Volume: calculated and measured

HoHg2 (P6/mmm). Calculations give 23.36 Å³/atom with DFT-r2SCAN, 24.07 Å³/atom with DFT-PBE and 22.58 Å³/atom with DFT-PBEsol. Measurements give 23.07 Å³/atom (diffraction).

YbCd6 (I23). Calculations give 22.18 Å³/atom with PBE+D3, 21.81 Å³/atom with DFT-PBEsol, 22 Å³/atom with r²SCAN+D3, 23.46 Å³/atom with DFT-HSE06, 23.31 Å³/atom with PBE0, 20.77 Å³/atom with DFT (LDA), 23.54 Å³/atom with DFT-PBE and 22.58 Å³/atom with DFT-r2SCAN. Experiment gives 22.76 Å³/atom (diffraction).

Ba2ThS6 (P42/nmc). Calculations give 26.11 Å³/atom with DFT-PBEsol, 27.37 Å³/atom with DFT-r2SCAN, 27.7 Å³/atom with PET-OMat-S (machine-learned potential), 26.89 Å³/atom with r²SCAN+rVV10, 27.2 Å³/atom with DFT-HSE06 and 27.51 Å³/atom with DFT-PBE. In the lab it is 26.68 Å³/atom (100 K, diffraction).

Sr2Pt2Cd (Immm). Calculations give 24.13 Å³/atom with PET-OMAD-S (machine-learned potential), 24.22 Å³/atom with DFT-PBEsol, 24.9 Å³/atom with DFT-r2SCAN, 25.15 Å³/atom with rev-vdW-DF2, 25.49 Å³/atom with DFT-PBE, 24.47 Å³/atom with r²SCAN+rVV10, 25.61 Å³/atom with PET-OMat-S (machine-learned potential) and 25.45 Å³/atom with MACE-MPA-0 (machine-learned potential). Measurements give 24.86 Å³/atom (293 K, diffraction).